First-principles data

Formula & Symmetry & System & Theory & Result & experimental value \\
\hline
Sc3PtGaAl2SnGe & Ima2 & - & DFT-PBEsol & calculated bandgap 0.0 eV & - \\
Ca6Bi2O & Fm-3m & - & PET-OMat-S (machine-learned potential) & lowest Γ-point phonon frequency excluding acoustic modes (imaginary reported as negative) 57.28 cm^-1 & - \\
L12 HfIr3 & - & - & rSCAN & average volume per atom 15 Å3/atom & volume = 15.23 Å³/atom (diffraction) \\
Sc3As2Se & P-3m1 & - & DFT-PBEsol & formation energy per atom -1.6 eV atom⁻¹ & - \\
C6Br4F8N2O6 & P-1 & - & vdW-DF & calculated minimum direct band gap 2.728 eV & - \\
magnesium orthotitanate (Mg2TiO4) & Imma & at 12 GPa & DFT-HSE06 & lattice parameter a 5.748 Å; b lattice parameter 11.81 Å; c-axis lattice parameter 8.222 Å; crystal density 3.821 g/cm3; mean nearest-neighbour distance 1.869 Å; minimum distance from Mg to its nearest neighbors 1.998 Å & Mg2TiO4 (cubic, Fd-3m) at ambient pressure: density = 3520 kg/m³, or 3.52 g/cm³ \\
Fe5PdPt6 & Immm & - & SevenNet-l3i5 (machine-learned potential) & K_0 208 GPa & - \\
Li2HfF6 & P-31m & at 3 GPa & GW (G₀W₀@HSE06) & calculated bandgap 12.7 eV & - \\
ZrSi6C3Ge4 & Imm2 & - & PET-OMAD-S (machine-learned potential) & lowest Γ-point phonon frequency excluding acoustic modes (imaginary reported as negative) 18.50 cm^-1 & - \\
BaIr2BAs & I4mm & strained +5.4% in shear between [110] and [001] & r²SCAN+rVV10 & D(E) averaged from about 0.2 eV below to about 0.2 eV above E_F 0.273 states/eV per atom & - \\
Cu2BiAlSe4 & I-42m & - & DFT-r2SCAN & average volume per atom 24 Å3/atom & - \\
C50H48N6S2 & P-1 & - & HSE06+D3(BJ) & calculated bandgap 1.3 eV & - \\